Calculated properties

Within GLLB-SC, ordered Mg₀.₁₂₅Zn₀.₈₇₅O (space group P3m1) (-3% (0001) biaxial strain) is found to have a calculated minimum direct energy gap of 2.511 eV.
wurtzite SiC was studied in GW (G0W0 from PBE), where its calculated minimum direct energy gap equals 4.945 eV. In experiments on SiC (cubic, F-43m), the smallest direct gap is 6.0 eV (300 K).
Within HSE06@PBE, ordered Cd₀.₅Zn₀.₅Sn₂O₅ (space group Amm2) is found to have a calculated minimum direct energy gap of 2.558 eV.
SnSi₂Ge₃ (space group I4̄m2) was studied in GW (G0W0 from PBEsol), where its calculated minimum direct energy gap equals 0.635 eV.
ordered GeS₀.₅Se₀.₅ (space group P2₁/m) (-2.4% strain along the [100] axis, no transverse cell relaxation) was studied in GW (G0W0 from PBE), where its calculated minimum direct energy gap equals 1.273 eV. As measured, unstrained GeS0.5Se0.5 (alloy, Pnma) has a smallest direct gap of 1.38 eV (polarised absorption and photoreflectance).
BaSnF6 (space group R-3) (+1.5% biaxial strain in the (0001) plane, other dimensions held) was studied in HSE06@PBE, where its calculated minimum direct energy gap equals 7.643 eV.
Within HSE06@PBE, tetragonal KNbO₃ is found to have a calculated minimum direct energy gap of 4.322 eV.
rock salt SrSe was studied in GGA-PBE, where its calculated minimum direct energy gap equals 2.813 eV. Experiment gives it a smallest direct gap of 4.47 eV (NaCl type, single crystal, 2 K, direct gap at X point).
Within PBE0, ordered Cd₀.₅Hg₀.₅S₀.₅Te₀.₅ (space group P3m1) is found to have a calculated minimum direct energy gap of 0.809 eV.
Ge8Se3Te5 (space group Cm) (+3% biaxial strain in the (001) plane, other dimensions held) was studied in GGA-PBEsol, where its calculated minimum direct energy gap equals 0.346 eV.
Ga3AlAs4 (space group Pm) (+1% biaxial strain in the (001) plane) was studied in GGA-PBEsol, where its calculated minimum direct energy gap equals 0.606 eV. When Ga0.75Al0.25As (alloy, F-43m) is measured, the band gap is 1.81 eV (film, 300 K, direct, reflectivity).
cinnabar-type HgTe was studied in HSE06@PBE, where its calculated minimum direct energy gap equals 1.275 eV. Experimentally, HgTe (zincblende, F-43m) has a band gap of 0.0 eV (298 K, zero-gap, direct).